Calculated properties

At the rSCAN level, CdGeP₂ (space group P4̄m2) (on the lattice of ZnGeP2) shows a computed band gap of 0.2 eV. Experiment gives unstrained CdGeP2 (chalcopyrite, I-42d) a band gap of 1.72 eV (298 K, direct). According to DFT (PBEsol), zircon-type ScVO₄ (at 6 GPa) has a volume of 11 Å³ per atom. Experiment gives ScVO4 (I41/amd) at ambient pressure a volume of 11.72 Å³/atom (diffraction). According to DFT (PBEsol), calcite-type MgCO₃ (-3% uniaxial strain along [1-100]) (remark: without LO-TO splitting) has a highest zone-center phonon frequency of 1462 cm⁻¹. Experimentally, unstrained MgCO3 (R-3c) has a highest zone-centre phonon of 1446 cm⁻¹ (single crystal, Raman). According to SCAN+rVV10, Pd₃Ga₂ (space group I4/mmm) has a formation energy of -0.6 eV per atom. At the PBEsol+D3 level, CaAu₂AgZn₂ (space group P3̄m1) shows a density of states within about 0.2 eV of the Fermi level of 0.308 states/eV per atom. According to EV93, Sr₂Mn₂OTe₂F₂ (space group I4/mmm) has a net magnetic moment of 0.0 μB per atom. At the r2SCAN meta-GGA level, CdHg₂ZnTe₄ (space group Pmm2) shows a hole mass (harmonic mean over directions) of 0.102 m_e. At the PET-OMAD-S (machine-learned potential) level, Mg₄IrCu (space group I422) (at 7.5 GPa) (remark: without LO-TO splitting) shows a highest zone-center phonon frequency of 340 cm⁻¹. At the r2SCAN meta-GGA level, Cu₂AgAl₃S₆ (space group C2) shows a mean electron effective mass of 0.25 electron masses. At the PBEsol+D3(BJ) level, CaTlO₆Br (space group P312) shows a mean electron effective mass of 0.43 electron masses. According to rSCAN, AlN (space group R3m) (+1.6% uniaxial strain along [0001]) has an energy relative to the unstrained cell of 3.477 meV/atom and a uniaxial stress, positive in tension of 6.721 GPa. At the DFT (PBEsol) level, MgCd2Zn3Se6 (space group P3m1) shows an elastic Debye temperature of 224.1 K. According to r2SCAN meta-GGA, TaIr (space group Pnma) has a density of 19.07 g/cm³, a mean distance to the nearest neighbour of 2.649 Å, a lattice constant a of 5.315 Å, a lattice constant b of 4.456 Å, a lattice constant c of 5.488 Å and a shortest distance from Ir to another atom of 2.649 Å. According to r2SCAN meta-GGA, W₄AlGe (space group I422) (remark: without LO-TO splitting) has a highest zone-center phonon frequency of 475 cm⁻¹. According to r2SCAN meta-GGA, D03 Fe3Ga (space group Fm-3m) (+4.5% shear strain between [001] and [110]) has a lowest optical phonon at the zone centre (negative if imaginary) of 187.1 cm⁻¹. At the evGW@r2SCAN level, SrCaNCl (space group R3̄m) shows a computed smallest direct gap of 3.941 eV. At the HSE06 hybrid DFT level, LaTi₂Ga₂ (space group I4/mmm) shows a density of states within about 0.2 eV of the Fermi level of 0.528 states/eV per atom, a spin polarisation near the Fermi level of 4.21 % and a largest spin moment on one atom of 1.235 μB. According to DD-RSH-CAM, BeCdGeS₃O (space group P1) (+1% biaxial strain in the (010) plane) has a computed smallest direct gap of 3.691 eV. At the optB88-vdW level, MgP₃ (space group R3̄m) (on the lattice of AlP3) shows a density of states within about 0.2 eV of the Fermi level of 0.359 states/eV per atom. At the SevenNet-l3i5 (machine-learned potential) level, LaNiBi2 (space group P4/nmm) (on the lattice of LaPdBi2) (remark: without LO-TO splitting) shows a highest zone-center phonon frequency of 115 cm⁻¹. According to DFT-LDA, Mg2CdO3 (space group P-3m1) (+1.6% biaxial strain in the (10-10) plane, other dimensions held) has an energy relative to the unstrained cell of 6.271 meV/atom and a mean in-plane stress, positive in tension of 5.851 GPa. At the GW (G0W0@r2SCAN) level, MgSiPSb (space group I2₁2₁2₁) shows a computed smallest direct gap of 1.484 eV. According to vdW-DF3-opt2, TeS₂ (space group R3̄m) (-2% biaxial strain in the (0001) plane) has a volume of 24 Å³ per atom. According to PET-OMat-S (machine-learned potential), TaNi₅ (space group P6̄2m) (remark: without LO-TO splitting) has a highest zone-center phonon frequency of 284 cm⁻¹. According to PET-MAD-S 1.6 (machine-learned potential), In₄LaY (space group F4̄3m) has a lowest optical phonon at the zone centre (negative if imaginary) of 52.02 cm⁻¹. According to rev-vdW-DF2, LaH₂Br (space group R3̄m) has a formation energy of -1.2 eV per atom. According to vdW-DF3-opt2, IrSb (space group P63/mmc) (+3.6% uniaxial strain along [1-100]) (remark: without LO-TO splitting) has a highest zone-center phonon frequency of 175 cm⁻¹. At the rVV10 level, MnFeSe2 (space group P-4m2) (on the lattice of MnFeS2) (remark: doubtful) shows a mean distance to the nearest neighbour of 2.388 Å and a mean distance from the Se site to its 4 nearest neighbours of 2.388 Å. According to DFT (PBEsol), ordered NaSe₀.₂₅S₀.₇₅ (space group P3m1) has a mean electron effective mass of 0.41 electron masses. According to PET-OMAD-S (machine-learned potential), Mo₂RhCu (space group Pmmm) has a shear modulus (Hill average) of 84.11 GPa, a Young's modulus (Hill average) of 225.7 GPa, a Poisson's ratio (Hill average) of 0.342, a longitudinal speed of sound in a polycrystal of 5.699 km/s, a transverse speed of sound in a polycrystal of 2.793 km/s and an elastic Debye temperature of 389.4 K. At the TASK level, AuBiW₂O₈ (space group I4̄) shows a computed smallest direct gap of 2.340 eV. According to HISS, Rb₂GaF₅ (space group P4/mmm) (remark: without LO-TO splitting) has a highest zone-center phonon frequency of 532 cm⁻¹.